{"compound": "NbW2C2", "space_group": "R-3m", "method": "r2SCAN", "min. optical phonon freq. at Γ (imag. as negative) [cm⁻¹]": 87.80}
{"compound": "RbKAuAs", "space_group": "Ama2", "method": "MACE-MPA-0 (machine-learned potential)", "min. optical phonon freq. at Γ (imag. as negative) [cm⁻¹]": 35.50}
{"compound": "ScAu₄", "space_group": "I4/m", "method": "r2SCAN", "min. optical phonon freq. at Γ (imag. as negative) [cm⁻¹]": 71.02}
{"compound": "NiAlGe", "space_group": "F-43m", "method": "AM05", "min. optical phonon freq. at Γ (imag. as negative) [cm⁻¹]": 213.5}
{"compound": "Hf₂ZrTaN₄", "space_group": "Pmm2", "method": "PET-MAD-S 1.6 (machine-learned potential)", "min. optical phonon freq. at Γ (imag. as negative) [cm⁻¹]": 127.1}
{"compound": "3R-WS₂", "system": "ε_[1-100] = -1.2%, uniaxial", "method": "r2SCAN+D3(BJ)", "min. optical phonon freq. at Γ (imag. as negative) [cm⁻¹]": 299.9, "mean κ_lat (T = 300 K) [W m-1 K-1]": 134.3, "in-plane (⊥ c) lattice thermal conductivity at room temperature [W m-1 K-1]": 199.9, "average κL at room temperature (isotopically pure) [W m-1 K-1]": 183.9, "experiment": "unstrained WS2 (P63/mmc): thermal conductivity 53 W/(m K) (bilayer), thermal conductivity 124 W/(m K) (in the basal plane, 295 K)"}
{"compound": "rhombohedral BiFeO3", "space_group": "R3c", "system": "-2% biaxial strain in the (0001) plane", "method": "PBEsol0", "min. optical phonon freq. at Γ (imag. as negative) [cm⁻¹]": 89.06}
{"compound": "MgScPtAu", "space_group": "F-43m", "method": "PET-MAD-S 1.6 (machine-learned potential)", "min. optical phonon freq. at Γ (imag. as negative) [cm⁻¹]": 59.75}
{"compound": "Sc₂Se", "space_group": "P6₃mc", "method": "PBEsol", "min. optical phonon freq. at Γ (imag. as negative) [cm⁻¹]": 62.08}
{"compound": "AuAg2In", "space_group": "I4/mmm", "method": "HSE06", "min. optical phonon freq. at Γ (imag. as negative) [cm⁻¹]": 71.41}
{"compound": "SnPbS₂", "space_group": "Pm", "method": "r2SCAN+rVV10", "remark": "doubtful: the cells may differ in a second way, such as a distortion that only some of them made, so their differences needn't come from the stated change", "min. optical phonon freq. at Γ (imag. as negative) [cm⁻¹]": 33.34, "mean κ_lat (T = 300 K) [W m-1 K-1]": 1.324, "average κL at room temperature (isotopically pure) [W m-1 K-1]": 1.331, "experiment": "SnPbS2 (alloy, Pnma): thermal conductivity 0.4 W/(m K) (95% dense, 295 K, laser flash)"}
{"compound": "LaSc₂InN₄", "space_group": "I4/mmm", "method": "PET-OMAD-S (machine-learned potential)", "min. optical phonon freq. at Γ (imag. as negative) [cm⁻¹]": -259.3}
{"compound": "CuZnIn", "space_group": "F-43m", "system": "at the lattice parameters of PtZnIn", "method": "PET-OMAD-S (machine-learned potential)", "min. optical phonon freq. at Γ (imag. as negative) [cm⁻¹]": 98.80}
{"compound": "CsBiF₄", "space_group": "P4/mmm", "method": "r2SCAN", "remark": "doubtful: two programs disagree under PBEsol", "min. optical phonon freq. at Γ (imag. as negative) [cm⁻¹]": -33.71}
{"compound": "TiTa5Pt2", "space_group": "P-4m2", "method": "MACE-MPA-0 (machine-learned potential)", "min. optical phonon freq. at Γ (imag. as negative) [cm⁻¹]": 77.68}
{"compound": "GeTe₂", "space_group": "P4₁2₁2", "method": "r2SCAN", "min. optical phonon freq. at Γ (imag. as negative) [cm⁻¹]": 27.65}
{"compound": "NiSi", "space_group": "Pmmn", "method": "PET-MAD-S 1.6 (machine-learned potential)", "min. optical phonon freq. at Γ (imag. as negative) [cm⁻¹]": 181.8}
{"compound": "Mg₂Cd₃SSe₄", "space_group": "R3m", "system": "ε_biax = -0.75% in the (0001) plane", "method": "r2SCAN", "min. optical phonon freq. at Γ (imag. as negative) [cm⁻¹]": 25.68, "mean electronic dielectric constant ε∞": 5.333, "isotropically averaged refractive index n(λ → ∞)": 2.309}
{"compound": "NaCdIrH₆", "space_group": "F-43m", "method": "vdW-DF2", "min. optical phonon freq. at Γ (imag. as negative) [cm⁻¹]": -167.2}
{"compound": "CdB₂PbO₆", "space_group": "R-3", "system": "+2.4% biaxial strain parallel to (10-10), zero out-of-plane strain", "method": "r2SCAN", "min. optical phonon freq. at Γ (imag. as negative) [cm⁻¹]": 108.1, "mean electronic dielectric constant ε∞": 4.238, "isotropically averaged refractive index n(λ → ∞)": 2.059}
{"compound": "SrTiO₃", "space_group": "P2₁/m", "system": "under uniaxial strain of +3% in the [001] direction, other dimensions fixed", "method": "r2SCAN", "min. optical phonon freq. at Γ (imag. as negative) [cm⁻¹]": 59.26, "mean electronic dielectric constant ε∞": 3.311, "isotropically averaged refractive index n(λ → ∞)": 1.820, "experiment": "unstrained SrTiO3 (Pm-3m): refractive index 2.49 (average index, visible); unstrained SrTiO3 (cubic perovskite, Pm-3m): electronic permittivity 5.1 (single crystal, ellipsometry)"}
{"compound": "NbTi₃Sb₂P₂", "space_group": "P3m1", "system": "under uniaxial strain of +3% in the [0001] direction, other dimensions fixed", "method": "r2SCAN", "min. optical phonon freq. at Γ (imag. as negative) [cm⁻¹]": 90.83}
{"compound": "Sr₂AsBr", "space_group": "R-3m", "system": "+3.6% biaxial strain parallel to (0001), zero out-of-plane strain", "method": "r2SCAN", "min. optical phonon freq. at Γ (imag. as negative) [cm⁻¹]": 48.96, "mean electronic dielectric constant ε∞": 4.936, "isotropically averaged refractive index n(λ → ∞)": 2.222}
{"compound": "HfScCu", "space_group": "P4/mmm", "method": "PET-OMat-S (machine-learned potential)", "min. optical phonon freq. at Γ (imag. as negative) [cm⁻¹]": 56.93}
{"compound": "TaCu₂", "space_group": "I4/mmm", "method": "EAM (force field)", "min. optical phonon freq. at Γ (imag. as negative) [cm⁻¹]": 133.4}
{"compound": "SnSiGe₂", "space_group": "Pm", "system": "ε_[010] = -1%, uniaxial", "method": "PET-OMAD-S (machine-learned potential)", "min. optical phonon freq. at Γ (imag. as negative) [cm⁻¹]": 31.16}
{"compound": "Ge₃Si₂", "space_group": "R-3m", "system": "ε_biax = +4.5% in the (0001) plane", "method": "PBEsol", "min. optical phonon freq. at Γ (imag. as negative) [cm⁻¹]": 50.44}
{"compound": "MgCdZn₂S₄", "space_group": "P-42m", "system": "ε_biax = +2% in the (001) plane", "method": "HSE06", "min. optical phonon freq. at Γ (imag. as negative) [cm⁻¹]": 74.36}
{"compound": "SnSi₃", "space_group": "R-3m", "system": "+3% biaxial strain parallel to (0001), zero out-of-plane strain", "method": "PBEsol", "min. optical phonon freq. at Γ (imag. as negative) [cm⁻¹]": 49.16}
{"compound": "BaMgAg₂V₂O₈", "space_group": "P-3", "system": "ε_[1-100] = +0.75%, uniaxial", "method": "PET-OMAD-S (machine-learned potential)", "min. optical phonon freq. at Γ (imag. as negative) [cm⁻¹]": 22.78}
{"compound": "CaAgGe", "space_group": "P63/mmc", "method": "PBEsol", "min. optical phonon freq. at Γ (imag. as negative) [cm⁻¹]": 22.46}
{"compound": "NiB₄", "space_group": "R-3m", "method": "PBEsol", "min. optical phonon freq. at Γ (imag. as negative) [cm⁻¹]": 291.1}